## copper silver oxide Cu5AgO2 in Cm, No. 8
DFT-PBEsol results
atomic volume: 12 Å³ per atom

## LiSn2I5 in C2
optB88-vdW results
v_t (polycrystal): 1.256 km/s
Debye temperature (elastic): 121.0 K

## Na3Sr3AsSb2 in P-62m, No. 189, external pressure of 4.5 GPa
DFT-r2SCAN results
unit-cell edge length a: 7.823 Å
lattice parameter c: 4.638 Å
density: 4.393 g/cc
average distance from each atom to its closest neighbor: 3.050 Å
minimum first-shell coordination distance d_min of Na: 2.948 Å
maximum distance from Na to its first-shell neighbors: 3.662 Å

## chalcopyrite AIS
DFT (LDA) results
atomic volume: 23 Å³ per atom
experiment: volume = 24.16 Å³/atom (diffraction)

## cubic manganese hexafluorozirconate in Fm-3m, No. 225
PBEsol+U results
total magnetic moment per atom: 0.6 μB/atom

## BSi2P in I-42d, No. 122
TASK results
theoretical bandgap: 0.7 eV

## HfZrSnTe6 in P3m1
HSE12s+SOC results
theoretical bandgap: 0.0 eV

## gold gallium selenide AuGaSe2 in I-42m, No. 121
SevenNet-l3i5 (machine-learned potential) results
bulk modulus B_0: 20 GPa

## Zr3NbPd2 in P4/mmm
DFT-HSE06 results
N(E) within ~0.2 eV of E_F: 0.782 states/eV per atom
second-order elastic constant C11: 126.8 GPa
second-order elastic constant C12: 146.4 GPa
second-order elastic constant C13: 127.0 GPa
second-order elastic constant C33: 132.1 GPa
second-order elastic constant C44: 42.20 GPa

## LaNiSi2 in R3m
DFT-r2SCAN results
room-temperature resistivity: 36 uOhm cm

## magnesium orthogermanate in Fd-3m, No. 227, uniaxially strained by -1.5% along [001]
DFT-r2SCAN results
theoretical minimum direct band gap: 4.163 eV
experiment: Mg2GeO4 (spinel, Fd-3m): optical gap = 5.1 eV (film, spectroscopic ellipsometry)

## KLiAgVTe4 in I-4, No. 82
PET-MAD-S 1.6+D3(BJ) (machine-learned potential) results
lowest zone-center optical phonon frequency (negative if imaginary): 36.57 cm⁻¹

## francium yttrium selenide FrYSe2 in R-3m, No. 166, uniaxially strained by +0.8% along [11-20]
DFT-r2SCAN results
atomic volume: 34 Å³ per atom

## LiCa2NS in P4/mmm, No. 123
DFT-PBEsol results
extinction coefficient at 193 nm: 1.602

## sodium yttrium indium oxide Na2YInO4 in P2/m, No. 10
DFT-HSE06 results
conduction-band effective mass: 0.34 m0

## rock-salt indium(III) nitride in Fm-3m, No. 225, +1% [111] uniaxial strain, lateral dimensions fixed
HISS results
theoretical minimum direct band gap: 2.870 eV
E_strain: 1.573 meV per atom
uniaxial stress (+ tensile, − compressive): 4.095 GPa
experiment: unstrained InN (P63mc): band gap = 0.7 eV (300 K, direct)

## strontium titanium nitride SrTiN2 in R-3m, No. 166
PET-OMAD-S (machine-learned potential) results
lowest zone-center optical phonon frequency (negative if imaginary): -103.1 cm⁻¹

## intermetallic SrPdPt3Ag in R3m, No. 160
DFT-PBEsol results
formation enthalpy: -0.4 eV per atom

## ordered Cd0.2Mg0.8S0.4Se0.6 in Imm2, No. 44
DFT-HSE06 results
atomic volume: 25 Å³ per atom

## epsilon-tantalum mononitride in P-62m, No. 189
HISS+SOC results
atomic volume: 11 Å³ per atom
experiment: volume = 11.34 Å³/atom (diffraction)

## BiSbV2O8 in P2, No. 3, +4.5% (100) biaxial strain, out-of-plane dimension fixed
DFT-r2SCAN results
theoretical bandgap: 2.8 eV

## Ti4S5Te3 in P3m1, +2.4% uniaxial strain along [11-20]
r2SCAN+D3(BJ) results
remark: without LO-TO splitting
top zone-centre optical mode: 364 cm⁻¹

## ScPtPd2 in P4/mmm
rev-vdW-DF2 results
N(E) within ~0.2 eV of E_F: 0.759 states/eV per atom
average Fermi velocity: 3.576 10⁵ m/s

## iridium in R-3m, No. 166
WC+SOC results
N(E) within ~0.2 eV of E_F: 1.096 states/eV per atom
average Fermi velocity: 4.922 10⁵ m/s

## Co2RuSi2 in I4/mmm
DFT-HSE06 results
N(E) within ~0.2 eV of E_F: 0.545 states/eV per atom
Voigt–Reuss–Hill shear modulus: 47.46 GPa
VRH-averaged elastic modulus E: 133.2 GPa
second-order elastic constant C11: 263.4 GPa
second-order elastic constant C12: 215.6 GPa
second-order elastic constant C13: 194.1 GPa

## BaIBr in Pnma
DFT-r2SCAN results
atomic volume: 38 Å³ per atom

## LiCuIn2Te3Se in Cm
PET-OMat-S (machine-learned potential) results
Voigt–Reuss–Hill shear modulus: 15.69 GPa
VRH-averaged elastic modulus E: 40.81 GPa
frequency of the highest optical mode at Γ in the computed cell: 334.1 cm⁻¹
energy of mixing ΔE_mix (reference states: LiCuIn2Te4 and LiCuIn2Se4, both in space group I-42m): 5.568 meV per atom
Poisson's ratio (Voigt–Reuss–Hill average): 0.301
v_L (polycrystal): 3.270 km/s

## Au4Pb4BiSb3 in P-43m
PET-OMAD-S (machine-learned potential) results
formation enthalpy: 0.0 eV per atom

## Zr2Ru3GeSi3 in Amm2, No. 38
DFT-r2SCAN results
N(E) within ~0.2 eV of E_F: 0.421 states/eV per atom

## Hf2Ta2CN2 in Imm2, No. 44
BEEF-vdW results
atomic volume: 13 Å³ per atom

## HfSn3S3Se5 in P3m1, +1.5% uniaxial strain along [11-20], other dimensions held
HSE06+D3(BJ) results
theoretical bandgap: 1.1 eV

## RuHCl6 in C2/m, No. 12, external pressure of 2 GPa
v2-sregTM results
largest atomic spin magnetic moment: 1.658 Bohr magnetons